Simulation summary

Zn₂GeO₄ (Cmmm) by r2SCAN (remark: without LO-TO splitting) -> highest-frequency Γ mode without LO–TO splitting 740 1/cm [measured: Zn2GeO4 (R-3): highest zone-centre phonon = 802 cm⁻¹ (micro-Raman)]
ordered Sn₀.₅Ge₀.₅O₂ (Pmmm) by rigid-ion Morse (force field) (remark: without LO-TO splitting) -> highest-frequency Γ mode without LO–TO splitting 940 1/cm
FrCs₃I₄ (Cmmm) by PET-MAD-S 1.6 (machine-learned potential) (remark: without LO-TO splitting) -> highest-frequency Γ mode without LO–TO splitting 61 1/cm
YbNi₄Cd (F-43m) by PBEsol (remark: without LO-TO splitting) -> highest-frequency Γ mode without LO–TO splitting 314 1/cm
ordered CaSn₀.₅Ge₀.₅Se₂ (P2/m) by HSE06 (remark: without LO-TO splitting) -> highest-frequency Γ mode without LO–TO splitting 219 1/cm
TlHCl (I4/mmm) by WC (remark: without LO-TO splitting) -> highest-frequency Γ mode without LO–TO splitting 4191 1/cm
CsKAl2Pb2 (P4mm), on the lattice of CsKIn2Pb2 by r2SCAN (remark: without LO-TO splitting) -> highest-frequency Γ mode without LO–TO splitting 229 1/cm
Mg₂Rh₃In (Cmmm), uniaxial [100] strain of -0.75% by PET-OMat-S (machine-learned potential) (remark: without LO-TO splitting) -> highest-frequency Γ mode without LO–TO splitting 292 1/cm
WRuIr₂ (Amm2) by PBEsol (remark: without LO-TO splitting) -> highest-frequency Γ mode without LO–TO splitting 242 1/cm
VMoSe₃Te (P3m1) by r2SCAN+rVV10 (remark: without LO-TO splitting) -> highest-frequency Γ mode without LO–TO splitting 343 1/cm
NiZn₅ (R32) by SevenNet-l3i5 (machine-learned potential) (remark: without LO-TO splitting) -> highest-frequency Γ mode without LO–TO splitting 222 1/cm
W2IrPt (Cmmm) by PET-OMAD-S (machine-learned potential) (remark: without LO-TO splitting) -> highest-frequency Γ mode without LO–TO splitting 187 1/cm
CsRbSe (F-43m) by PBEsol (remark: without LO-TO splitting) -> highest-frequency Γ mode without LO–TO splitting 95 1/cm
ZrNi₆Al (P4/mmm), biaxially strained by -3% in the (110) plane by MACE-MPA-0 (machine-learned potential) (remark: without LO-TO splitting) -> highest-frequency Γ mode without LO–TO splitting 324 1/cm
MgLuScIn (F-43m) by AM05 (remark: without LO-TO splitting) -> highest-frequency Γ mode without LO–TO splitting 244 1/cm
ZrReSe₃Te (P3m1), at 4 GPa by r2SCAN+rVV10 (remark: without LO-TO splitting) -> highest-frequency Γ mode without LO–TO splitting 285 1/cm
CdZn3S3Se (R3m), +1.5% shear strain between [0001] and [11-20] by Stillinger-Weber (force field) (remark: without LO-TO splitting) -> highest-frequency Γ mode without LO–TO splitting 455 1/cm
BaPtSi₃ (I4mm) by MACE-MPA-0 (machine-learned potential) (remark: without LO-TO splitting) -> highest-frequency Γ mode without LO–TO splitting 329 1/cm
Ag2AlGaS4 (I-4) by PBEsol (remark: without LO-TO splitting) -> highest-frequency Γ mode without LO–TO splitting 425 1/cm
Li₃RhO₄ (Cmmm) by SevenNet-l3i5 (machine-learned potential) (remark: not the ground state; without LO-TO splitting) -> highest-frequency Γ mode without LO–TO splitting 612 1/cm
Nb3CuAu2Zn6 (Cmmm), -3.6% uniaxial strain along [010] by PBEsol (remark: without LO-TO splitting) -> highest-frequency Γ mode without LO–TO splitting 242 1/cm
VPt₃ (Pm-3m), uniaxial [111] strain of +2% by PET-OMat-S (machine-learned potential) (remark: without LO-TO splitting) -> highest-frequency Γ mode without LO–TO splitting 177 1/cm
InAl₂BN₄ (P-42m), at 2.5 GPa by r2SCAN (remark: without LO-TO splitting) -> highest-frequency Γ mode without LO–TO splitting 769 1/cm
AgAlSe₂ (P4₂/m) by r2SCAN (remark: without LO-TO splitting) -> highest-frequency Γ mode without LO–TO splitting 436 1/cm
ordered Mg₀.₅Cd₀.₅Se₀.₅S₀.₅ (Pmm2), -2.25% (001) biaxial strain, out-of-plane dimension fixed by r2SCAN (remark: without LO-TO splitting) -> highest-frequency Γ mode without LO–TO splitting 290 1/cm
Sc4GeO8 (C2/m) by PBEsol (remark: without LO-TO splitting) -> highest-frequency Γ mode without LO–TO splitting 699 1/cm
PbCd2ZnSe4 (Pm), +1.2% biaxial strain in the (001) plane by SevenNet-0 (machine-learned potential) (remark: without LO-TO splitting) -> highest-frequency Γ mode without LO–TO splitting 177 1/cm
ZnIn₂GeO₆ (P-3m1) by MACE-MPA-0+D3(BJ) (machine-learned potential) (remark: without LO-TO splitting) -> highest-frequency Γ mode without LO–TO splitting 593 1/cm
PtGe2 (Fm-3m) by MACE-MPA-0 (machine-learned potential) (remark: without LO-TO splitting) -> highest-frequency Γ mode without LO–TO splitting 161 1/cm
Hf₂CuSn (P4/mmm) by PBEsol (remark: without LO-TO splitting) -> highest-frequency Γ mode without LO–TO splitting 199 1/cm
ordered LiCdBr₀.₅Cl₂.₅ (P1) by r2SCAN (remark: without LO-TO splitting) -> highest-frequency Γ mode without LO–TO splitting 276 1/cm
InCl (Cmcm), +1.5% (001) biaxial strain, out-of-plane dimension fixed by r2SCAN (remark: without LO-TO splitting) -> highest-frequency Γ mode without LO–TO splitting 132 1/cm